We ran r2SCAN meta-GGA on RbClF₂ (R3̄m) (remark: without LO-TO splitting) and found that its highest-frequency Γ mode without LO–TO splitting is 457 cm-1.

When Pb₂Zn₃Se₃Te₂ (R3m) (using the Cd₂Zn₃Se₃Te₂ cell parameters) is calculated with HSE06 hybrid DFT, the calculated bandgap is 1.08 eV.

When silicon(IV) oxide (C2) is calculated with EV93, the ⟨ε∞⟩ is 2.011 and the polarization-averaged long-wavelength refractive index is 1.418. Measurements on SiO2 (amorphous) find an electronic permittivity of 2.15 (high-frequency dielectric constant). Measurements on SiO2 (tridymite) find a refractive index of 1.47 (average).

We ran DFT-LDA on tin(II) oxide (Pmn2₁) (strained +3.6% in shear between [100] and [001]) and found that its calculated bandgap is 1.21 eV. In experiments on unstrained SnO (P4/nmm), the band gap is 0.7 eV.

We ran PET-OMat-S (machine-learned potential) on LaHfIr₂ (P4/mmm) and found that its B0 is 141 GPa.

When Ba₄P₂IBr (P2/m) is calculated with PBEsol+D3, the calculated min. direct gap is 1.478 eV.

We ran r2SCAN meta-GGA on CaIn₂Se₄ (I422) (remark: without LO-TO splitting) and found that its highest-frequency Γ mode without LO–TO splitting is 248 cm-1.

We ran HSE06 hybrid DFT on Ga₃Sb₂ (P3̄m1) and found that its calculated bandgap is 0.00 eV.

We ran DFT-LDA on Ti3InN2 (P63/mmc) and found that its density of states within about 0.4 eV of the Fermi energy is 0.528 states/eV per atom.

We ran PET-OMat-S (machine-learned potential) on HfMoGe₄ (C2/m) and found that its softest optical mode frequency at q = 0 (negative if unstable) is 116.6 cm-1.

We ran HSE06 hybrid DFT on Ge7Si9 (R3m) and found that its calculated min. direct gap is 1.435 eV.

When Z-phase TaCrN (-1.5% (001) biaxial strain) is calculated with DFT-LDA, the density of states within about 0.2 eV of the Fermi energy is 0.337 states/eV per atom.

When InFeF₆ (P1̄) (-1.5% axial strain in the [112̄0] direction) is calculated with PBEsol+DMFT, the maximum dynamically screened moment of a d shell in the paramagnetic state is 4.805 Bohr magnetons and the largest instantaneous d-electron local moment is 4.823 Bohr magnetons.

We ran r2SCAN meta-GGA on silver sesquioxide (Fdd2) and found that its softest optical mode frequency at q = 0 (negative if unstable) is 107.8 cm-1.

We ran r2SCAN meta-GGA on CaRuO4 (I41/a) (-0.5% biaxial strain in the (001) plane) and found that its volume per atom is 12.8 Å^3/atom.

We ran HSEsol on ZrSe2 (R-3m) (+1.5% biaxial strain in the (0001) plane, other dimensions held) and found that its calculated bandgap is 1.08 eV. In experiments on unstrained ZrSe2 (P-3m1), the band gap is 1.12 eV (single crystal, optical absorption).

We ran optB88-vdW on TiPt₄Al (Cmmm) (+3% (001) biaxial strain) and found that its calculated bandgap is 0.00 eV.

When LaPdBi₂ (P4/nmm) is calculated with SevenNet-l3i5 (machine-learned potential), the Hill-averaged shear modulus GH is 16.97 GPa, the E_VRH is 46.12 GPa, the elastic stiffness c11 is 81.60 GPa, the elastic stiffness c12 is 42.02 GPa, the elastic stiffness c13 is 43.86 GPa and the elastic stiffness c33 is 68.68 GPa.

When ZrS₂Br₂ (C2/m) (+1% (001) biaxial strain) is calculated with r²SCAN+D3(BJ), the volume per atom is 26.8 Å^3/atom.

When GaAl₄As₅ (Cm) is calculated with HISS (remark: doubtful), the effective mass of electrons is 0.31 m0.

We ran r²SCAN+SOC on Ca₂Rh₂Ag (Immm) and found that its volume per atom is 21.0 Å^3/atom.

We ran GGA-PBEsol on AgZn₂GaTe₄ (I4̄2m) and found that its hole effective mass mh* harmonically averaged over directions is 0.166 m0, its Hill-averaged shear modulus GH is 21.11 GPa, its E_VRH is 55.48 GPa, its elastic stiffness c11 is 68.33 GPa and its elastic stiffness c12 is 40.71 GPa.

We ran GGA-PBEsol on NaSbTe2 (C2/m) (remark: doubtful: it relaxed to a cell whose proportions differ from the given one's by over 8%) and found that its ⟨ε∞⟩ is 16.27 and its polarization-averaged long-wavelength refractive index is 4.033.

We ran GGA-PBEsol on ZnIn₃AsS₄ (P1) and found that its transverse acoustic velocity vT in polycrystalline form is 2.022 km s⁻¹ and its Debye temperature derived from elastic moduli is 228.5 K.

We ran HSE06 hybrid DFT on Sr₂CdSn₃ (Cm) and found that its formation enthalpy is -0.50 eV/atom.

When Ti₃TaIr₂ (Cmmm) is calculated with N12, the formation enthalpy is -0.61 eV/atom.

When Li₅H₄F (C2/m) is calculated with PET-MAD-S 1.6 (machine-learned potential), the volume per atom is 8.0 Å^3/atom.

We ran PET-OMAD-S (machine-learned potential) on BaSrAsBr (R3m) (remark: without LO-TO splitting) and found that its highest-frequency Γ mode without LO–TO splitting is 161 cm-1.

When Mg₂Cd₃Te₅ (I4̄m2) (+0.8% axial strain in the [100] direction) is calculated with HSE06 hybrid DFT, the calculated bandgap is 2.11 eV. When Cd0.6Mg0.4Te (alloy, F-43m) is measured, the band gap is 2.35 eV (film, 5 K).

We ran AM05 on LiO₈ (C2) (-2.4% (001) biaxial strain, out-of-plane dimension fixed) and found that its density of states within about 0.2 eV of the Fermi energy is 0.252 states/eV per atom.

When rock salt rubidium chloride is calculated with GGA-PBEsol, the B0 is 17 GPa. When it is measured, the bulk modulus is 18.7 GPa (4.2 K).

When CsGeAs (P3m1) is calculated with PBEsol+D3, the elastic stiffness c33 is 56.21 GPa, the elastic stiffness c44 is 25.69 GPa, the Poisson's ratio from the Hill-averaged bulk and shear moduli is 0.266, the polycrystalline P-wave velocity is 3.419 km s⁻¹, the transverse acoustic velocity vT in polycrystalline form is 1.932 km s⁻¹ and the Debye temperature derived from elastic moduli is 207.1 K.